First-principles data

HfSn2PtS8 (C2/m) was studied in PET-OMAD-S (machine-learned potential), where its bulk modulus equals 38 GPa.
Within HSE06, AlPd2Y (#194) is found to have a volume of 19 Å³ per atom.
anduoite (ruthenium diarsenide) was studied in LDA, where its volume equals 16 Å³ per atom. Experiment gives it a volume of 16.61 Å³/atom (diffraction).
Within r2SCAN, α-cristobalite silica (#92) (-0.5% biaxial strain in the (001) plane) (remark: without LO-TO splitting) is found to have a highest zone-center phonon of 1201 cm⁻¹. In the lab, unstrained SiO2 (P41212) shows a highest zone-centre phonon of 1196 cm⁻¹ (powder, infrared spectroscopy).
Within MACE-MPA-0 (machine-learned potential), HfAgNiAl (P63mc) is found to have a shear modulus (Hill average) of 52.96 GPa, a Young's modulus (Hill average) of 139.8 GPa, an elastic constant C11 of 199.0 GPa, an elastic constant C12 of 103.9 GPa, an elastic constant C13 of 83.99 GPa and an elastic constant C33 of 219.6 GPa.
MoVSiGe3 (#8) was studied in PET-OMat-S (machine-learned potential), where its bulk modulus equals 151 GPa.
Within PBEsol+D3(BJ), Mg2SrBa2P4 (#12) (remark: doubtful: it includes the strain energy of another functional's geometry) is found to have a formation energy of -1.1 eV per atom.
Cd2MgSe3 (#36) was studied in PET-OMAD-S (machine-learned potential), where its lowest optical phonon at the zone centre (negative if imaginary) equals 32.94 cm⁻¹.